{"formula": "Sb3GaSe4Te2", "case": "ultrathin sheet", "xc": "DFT (LDA)", "calculated widest gap near the Fermi level [eV]": 0.309, "calculated gap between filled and empty levels [eV]": 0.309}
{"formula": "scandium indium aluminum nitride (ScInAl2N4)", "sg": "I-4", "case": "neutral Sc-on-In antisite defect (Sc_In), 32 atoms per supercell", "xc": "B3LYP", "calculated widest gap near the Fermi level [eV]": 4.457, "calculated gap between filled and empty levels [eV]": 4.457}
{"formula": "cadmium metaarsenate", "sg": "P-31m", "xc": "DFT-PBE", "calculated widest gap near the Fermi level [eV]": 1.413, "calculated gap between filled and empty levels [eV]": 1.413}
{"formula": "dicesium tin hexaiodide", "sg": "Fm-3m", "xc": "DFT (LDA)", "calculated widest gap near the Fermi level [eV]": 2.242, "calculated gap between filled and empty levels [eV]": 0.019}
{"formula": "Cd2SeTe", "sg": "P-4m2", "xc": "B3LYP", "calculated widest gap near the Fermi level [eV]": 1.629, "calculated gap between filled and empty levels [eV]": 1.629}
{"formula": "NiN2O6", "sg": "Pa-3", "xc": "DFT-PBE", "calculated widest gap near the Fermi level [eV]": 1.536, "calculated gap between filled and empty levels [eV]": 1.536}
{"formula": "Mo2Se3Te", "sg": "Pmm2", "xc": "DFT (LDA)", "calculated widest gap near the Fermi level [eV]": 0.632, "calculated gap between filled and empty levels [eV]": 0.632, "expt.": "Mo2Se3Te (alloy, P63/mmc): optical gap = 1.42 eV (1 layer, photoluminescence peak)"}
{"formula": "Sn4S3Se5", "sg": "P1", "xc": "rev-vdW-DF2", "calculated widest gap near the Fermi level [eV]": 0.584, "calculated gap between filled and empty levels [eV]": 0.584}
{"formula": "Hf3ZrO8", "sg": "P1", "xc": "DFT-r2SCAN", "calculated widest gap near the Fermi level [eV]": 4.252, "calculated gap between filled and empty levels [eV]": 4.252}
{"formula": "indium aluminum nitride (InAl3N4)", "sg": "P3m1", "case": "Zn on the In site (Zn_In), 1-in-4 replacement", "xc": "DFT-PBE", "calculated widest gap near the Fermi level [eV]": 1.610, "calculated gap between filled and empty levels [eV]": 0.000}
{"formula": "zinc-blende gallium monophosphide", "case": "Mg on the Ga site (Mg_Ga), x_Mg = 12.5%", "xc": "rSCAN", "calculated widest gap near the Fermi level [eV]": 1.694, "calculated gap between filled and empty levels [eV]": 0.000, "expt.": "undoped GaP (zincblende, F-43m): band gap = 2.27 eV (300 K, indirect)"}
{"formula": "cadmium mercury selenide (CdHg2Se3)", "sg": "P3m1", "xc": "DFT-HSE06", "remark": "doubtful", "calculated widest gap near the Fermi level [eV]": 0.282}